Q: What does r²SCAN+rVV10 give for TiSi3C4 [P3m1] (remark: doubtful: it includes the strain energy of another functional's geometry)?
A: The E_f is -0.31 eV per atom.

Task: estimate the DFT (PBE) result for cubic Rb₂SiF₆ (remark: doubtful).
Answer: lowest zone-centre optic mode frequency (negative when imaginary) 52.89 cm-1

Task: estimate the DFT (PBE) result for SrHfO3 [Imma].
Answer: density 7.504 g/cm³, average nearest-neighbor distance ⟨d_NN⟩ 2.177 Å, lattice parameter along the a axis 5.824 Å, cell length b 8.183 Å, c lattice constant 5.834 Å and minimum Hf–neighbor distance d_min 2.087 Å
As measured, SrHfO3 (orthorhombic perovskite, Pnma) has a density of 7.6 g/cm³.

Q: What does PET-OMat-S (machine-learned potential) give for RuFe₂Pt [P4/mmm]?
A: The G_Hill is 92.82 GPa and the polycrystalline Young's modulus (Hill) is 231.9 GPa.

Task: estimate the DFT (PBEsol) result for YSc₆InN₈ [C2/m] (-1.5% isotropic strain within the (001) plane) (remark: doubtful: the gap is so narrow that the bands may be inverted).
Answer: harmonic mean of the directional hole effective masses 0.388 mₑ

Task: estimate the PW91 result for LaRhSi3 [I4mm].
Answer: E_f -0.82 eV per atom

Task: estimate the PET-MAD-S 1.6 (machine-learned potential) result for Tl₂SbCl [P6̄m2] (remark: doubtful: it includes the strain energy of another functional's geometry).
Answer: E_f -0.28 eV per atom

Q: What does DFT (PBEsol) give for Pb₃SnTe₄ [Cmmm]?
A: The Debye characteristic temperature from elastic data is 194.9 K.

Q: What does PET-OMat-S (machine-learned potential) give for ordered ZnSe₀.₅Te₀.₅ [Pm] (ordered, space group Pm, 44% unlike pairs)?
A: The relative energy vs. the Pm ordering with 56% heteroatomic pairs is 5.865 meV atom⁻¹.

Task: estimate the DFT (PBE) result for ordered Ga₀.₅Al₁.₅O₃ [R3].
Answer: average volume per atom 9.1 Å³/atom

Task: estimate the DFT (PBE) result for Zn₂AsI [R3m] (under 2 GPa).
Answer: lattice parameter along the a axis 4.178 Å, c lattice constant 21.36 Å, density 5.131 g/cm³, average nearest-neighbor distance ⟨d_NN⟩ 2.482 Å and average first-shell bond length around the Zn site 2.399 Å

Q: What does DFT (PBE) give for Mn₃ZnN [Pm3̄m] (remark: not the ground state)?
A: The average volume per atom is 10.8 Å³/atom.
Experimentally, Mn3ZnN (Pm-3m) has a volume of 11.88 Å³/atom (diffraction).

Q: What does DFT (PBEsol) give for fcc LaH₃ (uniaxial strain ε = +1% along [110])?
A: The E_strain is 0.073 meV atom⁻¹ and the uniaxial stress (tension positive) is 0.550 GPa.

Task: estimate the PBE+D3(BJ) result for cubic perovskite LaAlO₃ (uniaxial strain ε = +3% along [110]).
Answer: average volume per atom 11.1 Å³/atom
Experiment gives unstrained LaAlO3 (Pm-3m) a volume of 11.08 Å³/atom (diffraction).

Task: estimate the DFT (LDA) result for a sheet of MoReS₄ (under an in-plane biaxial strain of +3%).
Answer: calculated band-gap energy 0.00 eV

Q: What does DFT (r2SCAN) give for Mn₂AuPd [Pmmm]?
A: The E_f is -0.42 eV per atom.

Task: estimate the DFT (PBE) result for monoclinic Ga₂S₃ [Cc] (shear strain of +6.75% between the [100] and [010] directions).
Answer: E_strain 6.405 meV atom⁻¹ and shear stress 1.317 GPa

Task: estimate the PET-OMat-S (machine-learned potential) result for TaW [R3̄m].
Answer: average volume per atom 17.6 Å³/atom

Q: What does DFT (PBE) give for ScAlO₃ [C2/m] (uniaxial strain ε = -2% along [010])?
A: The average volume per atom is 10.5 Å³/atom.
When unstrained ScAlO3 (Pnma) is measured, the volume is 9.30 Å³/atom (283 K, diffraction).

Task: estimate the DFT (LDA) result for In₃Ga₂Al₂P₇ [R3m] (+1.2% isotropic strain within the (101̄0) plane).
Answer: lattice strain perpendicular to the (101̄0) planes -0.840 %

Task: estimate the DFT (r2SCAN) result for MgTiCo₆C₂ [P4/mmm] (+2% [100] uniaxial strain, lateral dimensions fixed) (remark: doubtful: the average over energy may be far from the value at the Fermi level itself, and can even change the other way).
Answer: DOS within ~0.2 eV of E_F 0.451 states/eV per atom

Q: What does DFT (PBE) give for a sheet of VAsBr (under an in-plane biaxial strain of +3%) (remark: doubtful: the smearing may have much effect on the result)?
A: The maximum site-projected spin moment is 0.498 μB.

Task: estimate the DFT (PBEsol) result for rutile (TiO₂) (uniaxial strain ε = -0.75% along [001]).
Answer: average volume per atom 10.3 Å³/atom
In the lab, unstrained TiO2 (P42/mnm) shows a volume of 10.41 Å³/atom (diffraction).

Task: estimate the HSEsol result for VBr2 [P-3m1] (on the lattice of VI2).
Answer: maximum site-projected spin moment 2.707 μB

Q: What does DFT (PBEsol) give for PdNiSi2 [P21/m] (-0.75% biaxial strain in the (001) plane)?
A: The first-shell Pd bond distance (max.) is 2.839 Å and the lattice strain perpendicular to the (001) planes is 0.815 %.

Q: What does PET-OMAD-S+D3(BJ) (machine-learned potential) give for MoSeTe [P3̄m1] (-3.6% biaxial (0001) strain at constant perpendicular cell length)?
A: The lowest zone-centre optic mode frequency (negative when imaginary) is 38.11 cm-1.

Task: estimate the DFT (PBE) result for NaAgClBr [R3m] (+3% isotropic strain within the (0001) plane) (remark: without LO-TO splitting).
Answer: highest Γ-point phonon frequency 146 cm-1

Task: estimate the DFT (r2SCAN) result for La₂BiAlO₆ [P4/mmm] (under 3 GPa) (remark: doubtful).
Answer: DOS within ~0.2 eV of E_F 0.285 states/eV per atom

Task: estimate the SevenNet-0 (machine-learned potential) result for CoAg [P6̄m2] (uniaxial strain ε = -2.4% along [112̄0]).
Answer: average volume per atom 14.4 Å³/atom

Q: What does DFT (PBEsol) give for PtBi₂ [P3̄m1] (initial structure: P3̄m1)?
A: The DOS within ~0.2 eV of E_F is 0.631 states/eV per atom.

Task: estimate the DFT (r2SCAN) result for CoSi [P6₃/mmc] (starting from the NiAs-type structure).
Answer: DOS within ~0.2 eV of E_F 0.467 states/eV per atom and average Fermi velocity 5.743 10⁵ m/s

Task: estimate the SevenNet-l3i5 (machine-learned potential) result for TiC₂O₆ [C222].
Answer: E_f -1.52 eV per atom